Calculations on MoPt₂ [Immm] with DFT (PBEsol) yield a V/N of 14.9 Å^3/atom. Experiment gives it a volume of 15.06 Å³/atom (diffraction).